We ran DFT-LDA on titanium monosilicide (TiSi) (space group Cmmm, orthorhombic) and found that its DOS near E_F (about ±0.2 eV) is 0.548 states/eV per atom.
When geikielite (MgTiO3) (space group R-3) is calculated with revPBE (remark: doubtful), the electron effective mass m* is 3.78 m₀.
When a nanosheet of indium monosulfide (InS) (+3% biaxial strain in its plane) is calculated with DFT (PBEsol), the valence band maximum below the vacuum level is 6.21 eV.
We ran DFT-LDA on Nowotny–Juza lithium zinc phosphide and found that its bulk modulus B is 77 GPa.
We ran DFT-LDA on titanium niobium selenide (TiNb₂Se₆) (space group R3̄, rhombohedral) and found that its average volume per atom is 20.6 A^3/atom.
When Sc3CoB2C2 (space group Imm2) (+1% biaxial strain in the (010) plane) is calculated with DFT (PBEsol), the DOS near E_F (about ±0.2 eV) is 0.639 states/eV per atom, the E(ε) − E(0) is 1.558 meV atom⁻¹ and the ⟨σ_∥⟩ (tension positive) is 2.165 GPa.
When niobium phosphide (NbP) (space group P6̄m2, hexagonal) is calculated with vdW-DF-C09, the DOS near E_F (about ±0.2 eV) is 0.267 states/eV per atom.
We ran PW91 on indium phosphide (InP) and found that its average volume per atom is 26.2 A^3/atom. As measured, InP (F-43m) has a volume of 25.41 Å³/atom (diffraction).